Simulation summary

Calculations on zirconium(IV) selenide [P-3m1, no. 164] with PBE+D3(BJ) yield a bulk modulus K of 36 GPa.
Calculations on rock salt zinc monoxide [Fm-3m, no. 225] with DFT-PBEsol yield a bulk modulus K of 187 GPa. In experiments on it, the bulk modulus is 194 GPa (powder, 300 K, high-pressure X-ray diffraction).
Calculations on Sr<sub>2</sub>ZrTiO<sub>6</sub> [Amm2, no. 38] with rigid-ion Morse (force field) (remark: doubtful) yield a bulk modulus K of 175 GPa.
With DFT-PBE, we obtain for LaBi [Fm-3m] (on the lattice of LaSb) a bulk modulus K of 57 GPa. In experiments on LaBi (rock salt (B1), Fm-3m), the bulk modulus is 52 GPa (powder, high-pressure synchrotron XRD).